Calculated properties

KNaCdSnS4 (space group No. 82), Ga replacing Cd (Ga(Cd)), 1 of 4 replaced
functional: HSE
calculated maximum bandgap in the neighbourhood of the Fermi energy: 2.863 eV
calculated occupied-unoccupied gap: 0.000 eV

niobium gallium carbide (Nb2GaC) (space group No. 166)
functional: r²SCAN
density of electronic states g(E) within roughly 0.2 eV on either side of the Fermi level: 0.433 states/eV per atom
average Fermi velocity: 5.039 10⁵ m/s

Ca3InGa, (001) film, about 8 Å thick ({110} on the underlying tetragonal axes), with Li for the outermost Ca
functional: HISS
calculated bandgap energy: 0.00 eV

Ag3MnP2O8 (space group No. 2), neutral Mn on the P site (Mn(P)), 42-atom simulation cell
functional: GGA-PBEsol
net spin magnetisation per cell: 14 μB
highest spin moment of any atom: 3.341 μB

Ti2ZrMoSe8, sheet
functional: GGA-PBEsol
E_vac − EF: 5.27 eV

TeSe (space group No. 19), (001) face, t_film = 11.2 Å
functional: HSE
remark: doubtful: this k-mesh is coarse for a metal
ionization potential: 5.01 eV

HfZr2N (space group No. 71), (010) face, t_film = 6.6 Å
functional: r²SCAN
E_vac − EF: 3.46 eV

Mg3YSc3 (space group No. 176)
functional: OFR2
remark: doubtful: it includes the strain energy of another functional's geometry
E_form: 0.01 eV per atom

ilmenite lithium niobate, Ir replacing Nb (Ir(Nb)), 1 of 8 replaced
functional: HSE
calculated maximum bandgap in the neighbourhood of the Fermi energy: 1.837 eV
calculated occupied-unoccupied gap: 1.619 eV
net spin magnetisation per cell: 2 μB
highest spin moment of any atom: 1.020 μB
experimental value: undoped LiNbO3 (R3c): optical gap 3.85 eV (optical absorption)

Ir3Rh (space group No. 221), (111) face, t_film = 17.6 Å
functional: HSE03
remark: doubtful
density of electronic states g(E) within roughly 0.2 eV on either side of the Fermi level: 0.930 states/eV per atom

Ag4CuIn (space group Amm2), (010) surface, 5.9 Å film
functional: GGA-PBEsol
remark: doubtful
density of electronic states g(E) within roughly 0.2 eV on either side of the Fermi level: 0.333 states/eV per atom

Mn2ZnC (space group No. 160), (11-20) face, t_film = 4.2 Å
functional: HSE
density of electronic states g(E) within roughly 0.2 eV on either side of the Fermi level: 0.247 states/eV per atom
spin polarization around the Fermi energy: 8.20 %
highest spin moment of any atom: 3.234 μB

scheelite-type barium molybdate (space group No. 88), In replacing Mo (In(Mo)), 1 of 4 replaced
functional: HSE
calculated maximum bandgap in the neighbourhood of the Fermi energy: 2.668 eV
net spin magnetisation per cell: 3 μB
highest spin moment of any atom: 0.878 μB
experimental value: undoped BaMoO4 (scheelite, I41/a): optical gap 4.47 eV (powder, ball-milled 30 min at 850 rpm, crystallite size 27 nm, UV-Vis absorption)

SnGe4Si (space group No. 119), (100) face, 8.2 Å thick hydrogen-passivated film
functional: HSEsol
calculated minimum direct energy gap: 1.429 eV

W3Se5Te (space group Cm)
functional: GFN1-xTB (tight binding)
remark: doubtful: it relaxed to a cell whose proportions differ from the given one's by over 8%
volume per atom: 18.8 Å3/atom

SrPt3Si2 (space group P63/mmc)
functional: r²SCAN
cell length a: 4.197 Å
c: 14.58 Å